Formula; Space group; Case; Functional; Remark; Result; measured
BiSeO; I4/mmm; S-for-Se substitution, on 1 of 10 sublattice sites; PBEsol; -; "computed largest gap near EF 0.301 eV; computed E_gap (HOMO-LUMO) 0.301 eV"; -
Cu₂HgSnS₄; I4̄2m; Cd-for-Sn substitution, on 1 of 5 sublattice sites; HSE06; -; "computed largest gap near EF 0.764 eV; computed E_gap (HOMO-LUMO) 0.000 eV"; undoped Cu2HgSnS4 (I-42m): optical gap = 0.9 eV (at an unstated temperature)
wurtzstannite Cu₂ZnSnS₄; -; Se-for-S substitution (site 1 of 3), on 1 of 16 sublattice sites; r2SCAN; -; "computed largest gap near EF 0.642 eV; computed E_gap (HOMO-LUMO) 0.360 eV"; -
NaFeSO₄F; P1̄; N-for-O substitution (site 4 of 4), on 1 of 16 sublattice sites; r2SCAN; doubtful: the moment doesn't fit the electron count, so bands are partly filled on this k-mesh; "computed largest gap near EF 1.534 eV; computed E_gap (HOMO-LUMO) 0.000 eV"; -
Ca₂VO₃; Immm; N-for-O substitution (site 1 of 2), on 1 of 24 sublattice sites; SOGGA; doubtful; computed largest gap near EF 0.729 eV; -
CuSiO₃; Pmma; Sc-for-Cu substitution, x_Sc = 12.5%; HSE06+D3(BJ); "not the ground state; doubtful"; computed largest gap near EF 3.034 eV; undoped CuSiO3 (dehydrated dioptase, R-3): band gap = 3.52 eV (powder, 300 K, UV-VIS reflectance)
Li₂Co₃NbO₈; P6₃mc; -; HSE06; -; "computed largest gap near EF 3.432 eV; computed E_gap (HOMO-LUMO) 3.432 eV"; -
MgZn₂O₃; Cc; -; vdW-DF2; -; "computed largest gap near EF 1.877 eV; computed E_gap (HOMO-LUMO) 1.877 eV"; MgZn2O3 (alloy, P63mc): band gap = 3.99 eV (film, optical transmission)
monoclinic BaCO3; P21/m; -; evGW0@PBEsol; -; "computed largest gap near EF 6.763 eV; computed E_gap (HOMO-LUMO) 6.763 eV"; -
InSb3S2Te4; P1; neutral Sb vacancy (site 2 of 3), 30-atom cell; PBEsol+D3(BJ); -; "computed largest gap near EF 0.232 eV; computed E_gap (HOMO-LUMO) 0.000 eV"; -
Al6P3AsSb2; Pm; neutral As-on-Sb antisite (site 1 of 2), 24-atom cell; HSE06; -; "computed largest gap near EF 1.419 eV; computed E_gap (HOMO-LUMO) 1.419 eV"; -
Mg₃CdZn₂S₆; R3m; P-for-S substitution (site 5 of 6), on 1 of 18 sublattice sites; HSE06; -; "computed largest gap near EF 2.313 eV; computed E_gap (HOMO-LUMO) 0.000 eV"; -
K₃Cu₃As₂; R3̄m; neutral Cu-on-As antisite, supercell size: 32 atoms; r2SCAN; -; "computed largest gap near EF 0.637 eV; computed E_gap (HOMO-LUMO) 0.637 eV"; -
Mg₂Cd₃HgS₆; Cm; As-for-S substitution (next to 3 Cd and 1 Mg), on 1 of 18 sublattice sites; DSH; doubtful; "computed largest gap near EF 1.042 eV; computed E_gap (HOMO-LUMO) 1.042 eV"; -
Na₂ZnGeO₄; Pc; N-for-O substitution (site 1 of 4), on 1 of 16 sublattice sites; HSE06; -; "computed largest gap near EF 2.751 eV; computed E_gap (HOMO-LUMO) 2.751 eV; total spin magnetic moment of the cell 1 μ_B; largest atomic spin magnetic moment 0.664 μ_B"; -
Ga8P7As; P3m1; neutral P vacancy (site 6 of 7), 48-atom cell; HSE06; doubtful; computed largest gap near EF 0.450 eV; -
In₃P₂As; Pmm2; Sb-for-As substitution, on 1 of 4 sublattice sites; r2SCAN; -; "computed largest gap near EF 0.468 eV; computed E_gap (HOMO-LUMO) 0.468 eV"; -
InNiO₃; R3c; Cd-for-Ni substitution, on 1 of 8 sublattice sites; HSE06; -; "computed largest gap near EF 1.005 eV; computed E_gap (HOMO-LUMO) 1.005 eV; largest atomic spin magnetic moment 1.621 μ_B"; -
MgAg₂MnO₄; P2/m; -; HSE06; -; "computed largest gap near EF 1.370 eV; computed E_gap (HOMO-LUMO) 1.370 eV; largest atomic spin magnetic moment 3.044 μ_B"; -
RuSi₄P₄; P1; -; AK13; -; "computed largest gap near EF 1.878 eV; computed E_gap (HOMO-LUMO) 1.878 eV"; optical gap = 1.9 eV (at an unstated temperature, by diffuse reflectance)
AgInTe₂; I4̄2d; Bi-for-Ag substitution, on 1 of 8 sublattice sites; HSE06; -; "computed largest gap near EF 1.040 eV; computed E_gap (HOMO-LUMO) 0.000 eV"; undoped AgInTe2 (I-42d): band gap = 1.0 eV (approximate)
ordered AlP₀.₆As₀.₄; C2; neutral As vacancy, supercell size: 30 atoms; GW (G0W0@r2SCAN); -; "computed largest gap near EF 0.919 eV; computed E_gap (HOMO-LUMO) 0.685 eV"; -
ordered W₀.₅Mo₀.₅S₀.₂₅Te₁.₇₅; P1; Sb-for-Te substitution (site 6 of 7), on 1 of 14 sublattice sites; HSE06; doubtful; "computed largest gap near EF 0.719 eV; total spin magnetic moment of the cell 0.500 μ_B; largest atomic spin magnetic moment 0.122 μ_B"; -
Bi₆WO₁₂; R3̄; P-for-O substitution (next to 1 W), on 1 of 24 sublattice sites; HSE06; doubtful: the cell isn't fully relaxed; "computed largest gap near EF 1.606 eV; computed E_gap (HOMO-LUMO) 1.606 eV; total spin magnetic moment of the cell 1 μ_B; largest atomic spin magnetic moment 0.503 μ_B"; -